Calculated properties

We ran DFT-PBEsol on a Si2CGe(11-20) slab [R3m] (t_film = 10.0 Å) and found that its average DOS within approximately ±0.2 eV of the Fermi level is 0.320 states/eV per atom.
When intermetallic PdAuSn8 [C222] is calculated with DFT-PBEsol (remark: doubtful: it includes the strain energy of another functional's geometry), the formation energy per atom is -0.2 eV atom⁻¹.
We ran DFT-r2SCAN on an ordered Ta0.5Nb0.5C(010) slab [C2/m] (t_film = 7.9 Å) and found that its surface energy σ is 3.4 J m⁻².
We ran DFT-r2SCAN on an α-PbO2(100) slab [Pbcn] (t_film = 5.1 Å) and found that its surface energy σ is 1.2 J m⁻².
We ran revPBE on a neutral vacant Mg site (Va_Mg) in magnesium oxide MgO [P42/mnm] (supercell of 32 atoms, under magnesium-rich conditions) and found that its defect formation energy is 8.2 eV.
When Sc3MgC [Pm-3m] is calculated with DFT-PBEsol, the compression modulus is 89 GPa.
We ran MACE-MPA-0 (machine-learned potential) on a neutral vacant Ru site (Va_Ru) in ruthenium cobalt silicide RuCo3Si4 [R3] (32-atom supercell, referenced to the pure elements) and found that its defect formation energy is 1.7 eV.
We ran DFT-PBEsol on the aluminum indium oxide AlInO3 [R3c] and found that its CBM effective mass is 0.29 m_0.
When the (100) surface of C54 TiGe2 [Fddd] (3.8 Å film) is calculated with RPBE, the calculated bandgap energy is 0.0 eV. As measured, bulk TiGe2 (Fddd) has a band gap of 0 eV (metallic, no gap).
We ran PET-OMat-S (machine-learned potential) on an ordered Mg0.5Cd0.5S(11-20) slab [P3m1] (t_film = 8.2 Å) and found that its surface energy σ is 0.4 J m⁻².
When a Mo(001) slab (t_film = 7.9 Å) is calculated with DFT-r2SCAN, the calculated bandgap energy is 0.0 eV. Experimentally, bulk Mo (Im-3m) has a band gap of 0 eV (a metal, no gap).
When a neutral native Co interstitial (Co_i) in cobalt nickel silicide CoNiSi4 [R-3m] (24-atom supercell, referenced to the pure elements) is calculated with RPBE (remark: doubtful: it includes the strain energy of another functional's geometry), the defect formation energy is 0.5 eV.
When inverse perovskite Ba3PbO [Pm-3m] is calculated with DFT-PBE (remark: doubtful), the lattice parameter a is 5.512 Å, the mean nearest-neighbour (NN) spacing is 2.985 Å and the average distance d_avg from Ba to the 2 nearest atoms is 2.756 Å. Experimentally, it has a = 5.489 Å (single crystal, 295 K, single-crystal X-ray diffraction).
We ran CHGNet 0.3.0+D3(BJ) (machine-learned potential) on a sheet of 3R-MoS2 [R3m] (1 layer) and found that its energy of cleavage is 0.5 J m⁻².
We ran DFT-PBE on an ordered Sr0.5Ca0.5H2(100) slab [Pmn21] (t_film = 7.5 Å) and found that its ionization energy is 4.3 eV.
When ordered ZnS0.25Se0.25Te0.5 [Pmm2] is calculated with DFT-PBE, the CBM effective mass is 0.10 m_0.
We ran rev-vdW-DF2 on a 2D sheet of CrPI [R3m] (4L) and found that its magnetization M is 0.7 μB per atom.
We ran DFT-PBE on an ordered Hf0.5Ti0.5B(100) slab [Pmn21] (t_film = 9.4 Å) and found that its vacuum work function is 3.7 eV.
When a neutral Mg-on-Sc antisite (Mg_Sc) in intermetallic NaMg4Sc [F-43m] (24-atom supercell, referenced to the pure elements) is calculated with DFT-PBEsol, the defect formation energy is -0.4 eV.
When the (11-20) surface of Ti2CN [R-3m] (9.1 Å film) is calculated with PET-MAD-S 1.6 (machine-learned potential), the surface energy σ is 3.5 J m⁻².
We ran DFT-PBE on an intermetallic FeAl(110) slab [Pm-3m] (t_film = 10.2 Å) and found that its magnetization M is 0.7 μB per atom.
When an anti-CdCl2-type Cs2O(11-20) slab [R-3m] (t_film = 10.3 Å) is calculated with DFT-r2SCAN, the CBM depth below vacuum is 1.1 eV. In the lab, Cs2O (R-3m) shows an electron affinity of 0.6 eV (n-type).
We ran DFT-PBEsol on AgCuSnSe3 [Cm] and found that its closest atom–atom distance is 2.373 Å.
When ordered CsMg0.5Zn0.5F3 [Fm-3m] is calculated with DFT-PBEsol, the calculated bandgap energy is 5.4 eV.